* Mg3Ni2O6 (R-3c): PBE+U volume per atom 10 Å^3/atom
* Hf3ZrO8 (P-42m), biaxially strained by +1% in the (001) plane: PET-MAD-S 1.6 (machine-learned potential) volume per atom 11 Å^3/atom
* corundum-type chromium(III) oxide, 5 GPa: rigid-ion Morse (force field) volume per atom 10 Å^3/atom [observed: Cr2O3 (R-3c) at ambient pressure: volume 9.64 Å³/atom (diffraction)]
* Ga3AlB2N6 (Cm): GGA-PBEsol volume per atom 9 Å^3/atom
* Ga3PSb2 (Imm2): r2SCAN+D3(BJ) volume per atom 25 Å^3/atom
* cubic perovskite potassium niobium oxide, biaxially strained by +1% in the (001) plane: CHGNet 0.3.0 (machine-learned potential) volume per atom 14 Å^3/atom [observed: unstrained KNbO3 (P4mm): volume 12.98 Å³/atom (diffraction)]
* potassium orthostannate (P-1): MACE-MPA-0 (machine-learned potential) volume per atom 21 Å^3/atom [observed: volume 19.83 Å³/atom (diffraction)]
* SnTiO3 (Amm2), 5 GPa: PET-OMAD-S (machine-learned potential) volume per atom 12 Å^3/atom
* Ho2Ni15Ge2 (R-3m): GGA-PBE volume per atom 13 Å^3/atom
* SnGe (P63mc), at 6 GPa: PET-MAD-S 1.6 (machine-learned potential) volume per atom 26 Å^3/atom
* VZn3 (Pm-3m): WC volume per atom 13 Å^3/atom [observed: volume 14.24 Å³/atom (diffraction)]
* BiSc2N3 (Immm): MACE-MPA-0 (machine-learned potential) volume per atom 13 Å^3/atom